{"formula": "C₄H₁₂CuN₂O₄", "sg": "P2₁/c, No. 14", "measured": "volume 8.71 Å³/atom (295 K, diffraction)", "xc": "r²SCAN+D3(BJ)", "average volume per atom [Å³ per atom]": 8}
{"formula": "In₅BP₆", "sg": "C2/m, No. 12", "case": "at 15 GPa", "xc": "PET-OMAD-S (machine-learned potential)", "average volume per atom [Å³ per atom]": 16}
{"formula": "Cd₃Dy", "sg": "I4/mmm, No. 139", "xc": "PBEsol", "average volume per atom [Å³ per atom]": 22}
{"formula": "CdHg₂S₂Se", "sg": "Cmc2₁, No. 36", "xc": "HSE06", "average volume per atom [Å³ per atom]": 27}
{"formula": "AgNCO", "sg": "Pm, No. 6", "xc": "rev-vdW-DF2", "average volume per atom [Å³ per atom]": 14}
{"formula": "InBi", "sg": "P2/m", "case": "P2/m order with 50% unlike pairs", "measured": "InBi (P4/nmm): volume 29.88 Å³/atom (diffraction)", "xc": "r2SCAN", "average volume per atom [Å³ per atom]": 30}
{"formula": "CdHgZn₂S₄", "sg": "Aem2, No. 39", "xc": "PET-OMAD-S (machine-learned potential)", "average volume per atom [Å³ per atom]": 22}
{"formula": "ordered Sr₀.₇₅Ca₀.₂₅O", "sg": "Cmmm, No. 65", "xc": "MACE-MPA-0 (machine-learned potential)", "average volume per atom [Å³ per atom]": 17}
{"formula": "NaBiS₂", "sg": "R3m, No. 160", "case": "R3m order with 40% unlike pairs", "xc": "PET-OMAD-S (machine-learned potential)", "average volume per atom [Å³ per atom]": 24}
{"formula": "TaCo", "sg": "Pm-3m, No. 221", "xc": "PET-OMat-S (machine-learned potential)", "remark": "not the ground state", "average volume per atom [Å³ per atom]": 15}
{"formula": "ordered W₀.₂₅Mo₀.₇₅N", "sg": "C2/m, No. 12", "xc": "r2SCAN", "average volume per atom [Å³ per atom]": 10}
{"formula": "W₂PtCo₂Si₄", "sg": "P3m1, No. 156", "xc": "r2SCAN", "average volume per atom [Å³ per atom]": 15}
{"formula": "TiRh", "sg": "P4/mmm", "measured": "volume 14.60 Å³/atom (diffraction)", "xc": "CHGNet 0.3.0 (machine-learned potential)", "average volume per atom [Å³ per atom]": 15}
{"formula": "KLiTlBi", "sg": "R3m, No. 160", "xc": "PBEsol+D3(BJ)", "remark": "doubtful: it relaxed to a cell whose proportions differ from the given one's by over 8%", "average volume per atom [Å³ per atom]": 30}
{"formula": "CoCuAl₆", "sg": "P-6m2, No. 187", "xc": "PBEsol", "average volume per atom [Å³ per atom]": 14}
{"formula": "MgIr2Sn2", "sg": "P4/nmm", "xc": "AM05", "average volume per atom [Å³ per atom]": 20}
{"formula": "KRhSe₂", "sg": "R-3m, No. 166", "xc": "PET-OMAD-S (machine-learned potential)", "average volume per atom [Å³ per atom]": 22}
{"formula": "Ca₄FeNi₂C₅", "sg": "C2/m, No. 12", "case": "-3% biaxial strain in the (001) plane", "xc": "MACE-MPA-0 (machine-learned potential)", "remark": "not the ground state", "average volume per atom [Å³ per atom]": 15}
{"formula": "C₁₀H₁₀Cl₂HgN₆O₂", "sg": "P-1, No. 2", "measured": "volume 11.54 Å³/atom (298 K, diffraction)", "xc": "r²SCAN+D3(BJ)", "average volume per atom [Å³ per atom]": 11}
{"formula": "C₁₂H₁₁Cl₃CoN₆", "sg": "P-1, No. 2", "measured": "volume 11.87 Å³/atom (100 K, diffraction)", "xc": "r²SCAN+D3(BJ)", "average volume per atom [Å³ per atom]": 12}
{"formula": "AgCu4CoSn2", "sg": "Pmm2", "case": "-1% biaxial strain in the (010) plane", "xc": "r2SCAN", "average volume per atom [Å³ per atom]": 15}
{"formula": "In₇As₄Sb₃", "sg": "R3, No. 146", "xc": "LDA", "average volume per atom [Å³ per atom]": 30}
{"formula": "BeCd₃Zn₆S₁₀", "sg": "Pm, No. 6", "xc": "PET-MAD-S 1.6+D3(BJ) (machine-learned potential)", "average volume per atom [Å³ per atom]": 20}
{"formula": "Sr3Ta2ZrO9", "sg": "P-3m1", "xc": "PBEsol", "average volume per atom [Å³ per atom]": 13}
{"formula": "Pd₉CuSn₂", "sg": "P4/mmm, No. 123", "case": "-1% uniaxial strain along [110]", "xc": "PBEsol", "average volume per atom [Å³ per atom]": 15}
{"formula": "purple plague (AuAl₂)", "case": "-2% biaxial strain in the (111) plane", "measured": "unstrained AuAl2 (Fm-3m): volume 18.00 Å³/atom (diffraction)", "xc": "r2SCAN", "average volume per atom [Å³ per atom]": 18}
{"formula": "Sn₂SeSO₁₀", "sg": "C2, No. 5", "case": "at 3 GPa", "xc": "PBEsol", "average volume per atom [Å³ per atom]": 13}
{"formula": "WTiS₂Se₂", "sg": "P-6m2, No. 187", "case": "-2.4% biaxial strain in the (0001) plane", "xc": "rev-vdW-DF2", "average volume per atom [Å³ per atom]": 19}
{"formula": "NbW₅", "sg": "C2/m, No. 12", "xc": "HSE12s", "average volume per atom [Å³ per atom]": 16}
{"formula": "ScPt₂Zn₂", "sg": "P4/mmm, No. 123", "xc": "optPBE-vdW", "average volume per atom [Å³ per atom]": 17}
{"formula": "Mn₃Si₂Te₆", "sg": "P-31c, No. 163", "case": "at 1.5 GPa", "xc": "MACE-MPA-0 (machine-learned potential)", "remark": "not the ground state", "average volume per atom [Å³ per atom]": 27}
{"formula": "Au₂Cu₃NiBi₂", "sg": "Amm2, No. 38", "xc": "r2SCAN", "average volume per atom [Å³ per atom]": 17}